DFT results

Experiment gives Dy6WO12 (phase not stated) a formation enthalpy of -6543 kJ/mol, or -3.5691 eV/atom (298 K). DFT (r2SCAN) gives Dy₆WO₁₂ (#148) a formation energy from the elements of -3.66 eV atom⁻¹.
DFT (r2SCAN) predicts that La₃BiO₆ (#199) has a formation energy from the elements of -3.08 eV atom⁻¹.
DFT (r2SCAN) gives Ta7Cr (R-3m) a formation energy from the elements of 0.06 eV atom⁻¹.
r²SCANh predicts that LuBiO4 (P4/nbm) has a formation energy from the elements of -2.16 eV atom⁻¹.
DFT (r2SCAN) gives Ti₇AgAl₂₄ (#123) a formation energy from the elements of -0.36 eV atom⁻¹.
r²SCAN+D4 predicts that Bi₇IrSb₂₄S₄₈ (#1) has a formation energy from the elements of -0.31 eV atom⁻¹.
In the lab, K2C2O4 (Pbam) shows a formation enthalpy of -1347 kJ/mol (powder, 298.15 K, solution calorimetry). r²SCAN+rVV10 predicts that K₂C₂O₄ (#55) has a formation energy from the elements of -1.72 eV atom⁻¹.
r²SCAN0 gives Hf₇TiSn₈F₄₈ (#225) a formation energy from the elements of -3.42 eV atom⁻¹.
hybrid DFT (HSE06) predicts that LuMoO₄ (#2) has a formation energy from the elements of -2.64 eV atom⁻¹.
r²SCAN+D4 predicts that SbAsSe₃ (#62) has a formation energy from the elements of -0.19 eV atom⁻¹.
DFT (r2SCAN) gives NbGa₂₆As₂₇ (#216) a formation energy from the elements of -0.42 eV atom⁻¹.
hybrid DFT (HSE06) predicts that Ba₁₅CaHf₄Ti₁₂O₄₈ (#160) has a formation energy from the elements of -3.28 eV atom⁻¹.
DFT (r2SCAN) predicts that Mn₅Fe₅Ga₂ (#12) has a formation energy from the elements of -0.01 eV atom⁻¹.
DFT (r2SCAN) predicts that Sr₂La₂CoFeO₈ (#65) has a formation energy from the elements of -2.79 eV atom⁻¹.
DFT (r2SCAN) gives NdPt2AlSi (P4/nmm) a formation energy from the elements of -1.21 eV atom⁻¹.
r²SCAN+rVV10 predicts that Sr₂Zn₃Ge (#69) has a formation energy from the elements of -0.40 eV atom⁻¹.
Measurements on Hf2Zn3Al3 (alloy, Pm-3m) find a formation enthalpy of -360.8 kJ/mol (300 K, direct drop calorimetry). DFT (r2SCAN) predicts that Hf₂Zn₃Al₃ (#47) has a formation energy from the elements of -0.40 eV atom⁻¹.
r²SCAN+U predicts that Cu₈PdAl₁₅O₃₂ (#12) has a formation energy from the elements of -2.49 eV atom⁻¹.
DFT (r2SCAN) predicts that Mg₈Pd₄₀BiSb₇ (#139) has a formation energy from the elements of -0.49 eV atom⁻¹.
DFT (r2SCAN) gives Cs₂Bi₂O₅ (#74) a formation energy from the elements of -1.25 eV atom⁻¹.
DFT (r2SCAN) predicts that Mg₃AuGa₃ (#12) has a formation energy from the elements of -0.28 eV atom⁻¹.
DFT (r2SCAN) predicts that Mg3Ir4Sn (Im-3m) has a formation energy from the elements of -0.42 eV atom⁻¹.
DFT (r2SCAN) predicts that Zr5Ge2Sb2 (Cmcm) has a formation energy from the elements of -0.90 eV atom⁻¹.
DFT (r2SCAN) gives AgCd2AlTe4 (I-42m) a formation energy from the elements of -0.50 eV atom⁻¹.